First-principles data

According to GFN1-xTB (tight binding), NbMoS4 (P-6m2) (remark: doubtful: it relaxed to a cell whose proportions differ from the given one's by over 8%) has a volume of 17 Å^3/atom.
At the GFN1-xTB (tight binding) level, zinc-blende InP (F-43m) shows an arithmetic mean of the Voigt and Reuss shear moduli of 25.97 GPa, a Young's modulus E in the Hill approximation of 69.11 GPa, an elastic constant C11 of 91.39 GPa, an elastic constant C12 of 56.35 GPa, an elastic constant C44 of 33.80 GPa and a Poisson's ratio from the Hill-averaged bulk and shear moduli of 0.331. Experimentally, InP (F-43m) has a shear modulus of 34.3 GPa (isotropic average of measured elastic constants), a Young's modulus of 86 GPa, a C11 of 101.1 GPa, a C12 of 57.6 GPa (cubic ZnS structure), a C44 of 45.6 GPa (298 K) and a Poisson's ratio of 0.369 (zincblende, 300 K, stress and strain within {111} plane; derived from measured elastic constants, ultrasonic wave velocity).
At the DFT-PBE level, L12 MnZn3 (spins ferromagnetic) shows a density of states N(E) averaged over approximately E_F ± 0.4 eV of 0.557 states/eV per atom, a spin polarization near E_F of -28.61 % and a maximum site-projected spin moment of 2.898 Bohr magnetons. Measurements on MnZn3 (α) find an ordered moment of 2.5 μB (for Mn, neutron diffraction).
According to LDA+U, Ca2NiWO6 (Fm-3m) (remark: doubtful) has an effective mass of electrons of 2.51 m_0.
According to r²SCAN+D3(BJ), Al6Se5S (Cm) has a reciprocal of the direction-averaged inverse hole effective mass of 0.523 m_0.
According to PET-OMAD-S+D3(BJ) (machine-learned potential), AsSbSeTe2 (P21/m) has an enthalpy of formation of -0.1 eV per atom.
According to GLLB-SC, rock-salt CaS (Fm-3m) (at 1.5 GPa) has a calculated energy band gap of 4.6 eV. Experiment gives CaS (Fm-3m) at ambient pressure a band gap of 4.4 eV.
At the DFT-r2SCAN level, VWSe5 (Pmn21) (at 2.5 GPa) shows a maximum site-projected spin moment of 1.080 Bohr magnetons.
At the DFT (LDA) level, K3Cu3As2 (R-3m) (+1.5% biaxial strain in the (0001) plane) shows a reciprocal of the direction-averaged inverse hole effective mass of 0.732 m_0, an E_strained − E_unstrained of 1.694 meV per atom and a mean in-plane stress σ_∥ (positive = tensile) of 0.774 GPa.
According to DFT-PBE, Zn3STe2 (Cm) (+1.5% biaxial strain in the (010) plane) has a volume of 27 Å^3/atom.
According to WC, B2NP (P-3m1) has a density of states N(E) averaged over approximately E_F ± 0.2 eV of 0.282 states/eV per atom and an average Fermi velocity of 9.788 10⁵ m/s.
At the HSE06@PBE level, ordered Ge0.5Si0.5O2 (Cmmm) (+1.5% shear strain between [010] and [100]) shows a calculated E_g (direct) of 4.634 eV.